Stillinger-Weber (force field) gives Cd3Zn2S3Se2 (Cm) (+3.38% shear strain between [001] and [010]) a strain energy per atom of 2.578 meV/atom and a shear stress of 1.030 GPa.
DFT-PBE predicts that BaPd2As2 (P4/mmm) has a V/N of 22.5 Å^3/atom.
DFT-r2SCAN predicts that zinc blende InN (-1.5% (001) biaxial strain) has a strain energy per atom of 3.292 meV/atom and an average in-plane normal stress (+ tensile, − compressive) of -2.165 GPa.
PBE+U gives Li2CoAlF7 (Imma) a V/N of 11.5 Å^3/atom.
AM05 gives RbCl (Pm-3m) (+3% biaxial strain in the (111) plane) a calculated VBM–CBM gap of 4.64 eV. In experiments on unstrained RbCl (Fm-3m), the band gap is 8.3 eV.
DFT-PBE gives LaCuS2 (P21/c) a V/N of 21.1 Å^3/atom. When LaCuS2 (P21/c) is measured, the volume is 20.86 Å³/atom (diffraction).
DFT-PBEsol predicts that 2H-CuScO2 (-2% (0001) biaxial strain) has an a-axis lattice constant of 3.135 Å, a lattice parameter c of 11.43 Å, a crystal density of 4.794 g/cc, an average distance from each atom to its closest neighbor of 1.886 Å, a shortest Sc–neighbor distance in the first coordination shell of 2.087 Å and a d_max from Sc to its first coordination shell of 2.087 Å. As measured, unstrained CuScO2 (P63/mmc) has a = 3.223, c = 11.413 Å.
GFN1-xTB (tight binding) gives In2PAs (P3m1) (P3m1 atomic arrangement with 33% mixed pairs) a configurational energy relative to the ordered P3m1 structure containing 17% unlike pairs of -2.574 meV/atom.
DFT-PBEsol gives AuAg2Sn (P-6m2) (remark: doubtful) an electronic density of states near the Fermi level (within about 0.2 eV) of 0.314 states/eV per atom and a Fermi-surface average of vF of 10.55 10⁵ m/s.
PET-OMat-S (machine-learned potential) predicts that Ru2CoCu (Pmm2) has a GH of 95.07 GPa, a Hill Young's modulus EH of 246.6 GPa, a Poisson's ratio (Hill) of 0.297, an isotropic aggregate VP of 5.570 km/s, an aggregate shear-wave velocity VS of 2.993 km/s and a Debye temperature from elastic constants of 426.5 K.
DFT (LDA) gives Fe2PtNi (P4/mmm) (remark: doubtful: it includes the strain energy of another functional's geometry) a formation enthalpy of -0.11 eV atom⁻¹.
PBE0@PBE gives Ga7AlP3As5 (Cm) a calculated smallest direct gap of 2.448 eV.